Formula, Space group, Case, Functional, Remark, Highest phonon wavenumber at q = 0 (without LO–TO splitting) [1/cm], expt.
AlCu2Ni, F-43m, -, PBEsol, without LO-TO splitting, 315, -
MoSSe, P-6m2, -, PBE+D3(BJ), without LO-TO splitting, 455, "MoSSe (Janus 2H-type monolayer, P3m1): highest zone-centre phonon = 444 cm⁻¹ (monolayer, 10 K, Raman)"
Fe2RuScO6, R3, -, SevenNet-l3i5 (machine-learned potential), without LO-TO splitting, 599, -
cubic strontium titanium trioxide, -, +2% biaxial strain in the (111) plane, PBE+D2, without LO-TO splitting, 513, "unstrained SrTiO3 (cubic perovskite, Pm-3m): highest zone-centre phonon = 546.1 cm⁻¹ (single crystal, 300 K, FTIR reflectivity)"
NaTl-type lithium aluminide, -, "+2% biaxial strain in the (111) plane, other dimensions held", PBEsol, without LO-TO splitting, 371, -
Al3As2Sb, Pm, -, MACE-MPA-0+D3(BJ) (machine-learned potential), without LO-TO splitting, 353, -
MgSnN2 (magnesium tin nitride), P-6m2, -, MACE-MPA-0 (machine-learned potential), without LO-TO splitting, 441, -
1T-platinum(IV) selenide, -, -, PBE+D3(BJ), without LO-TO splitting, 216, -
In2Sc3N5, I4/mmm, "+1.5% biaxial strain in the (001) plane, other dimensions held", r2SCAN+D3(BJ), without LO-TO splitting, 641, -
Mo3TiC4, C2/m, -, PET-OMAD-S (machine-learned potential), without LO-TO splitting, 719, -
InLiNa2P2, P-4m2, -, PET-OMAD-S (machine-learned potential), without LO-TO splitting, 374, -
Cd3In, Pm-3m, -, LDA, without LO-TO splitting, 127, -
Mg3Sb2, P-3m1, -, PW91, without LO-TO splitting, 235, -
SnBiSbTe4, -, sheet, LDA, without LO-TO splitting, 167, -
zinc-blende InP, F-43m, -1% biaxial strain in the (001) plane, PBEsol, without LO-TO splitting, 304, "InP (F-43m): highest zone-centre phonon = 304 cm⁻¹ (at room temperature, by Raman scattering, on a single crystal)"
tetrataenite (FeNi), -, -0.5% biaxial strain in the (001) plane, PET-OMat-S (machine-learned potential), without LO-TO splitting, 285, -
FeSe (iron monoselenide), -, sheet, PBE, doubtful; without LO-TO splitting, 330, -
InGa3Al2N6, Pm, -, SevenNet-l3i5 (machine-learned potential), without LO-TO splitting, 719, -
ScGaN2, R-3m, on the lattice of ScInN2, PBE, without LO-TO splitting, 510, -
wurtzite zinc monoxide, P6_3mc, -2% uniaxial strain along [1-100], SevenNet-l3i5 (machine-learned potential), without LO-TO splitting, 516, "ZnO (P63mc): highest zone-centre phonon = 552 cm⁻¹ (the silent B1 mode, at 10 K, by inelastic neutron scattering, on a single crystal)"
IrLaP, I4_1md, -2.25% biaxial strain in the (110) plane, r2SCAN, without LO-TO splitting, 354, -
SrHfO3 (strontium hafnium oxide), Pm-3m, on the lattice of SrTiO3, PBEsol, without LO-TO splitting, 822, -
Ag2H6SeSO10, P1, -, PBEsol, without LO-TO splitting, 3168, -
rock salt indium(II) telluride, -, -0.5% biaxial strain in the (001) plane, r2SCAN, without LO-TO splitting, 88, -